Compound & Space group & Theory & Volume [Å³ per atom] & experimental value \\
\hline
hexagonal LaBr3 & P63/m & r2SCAN+rVV10 & 31.0 & volume 30.98 Å³/atom (diffraction) \\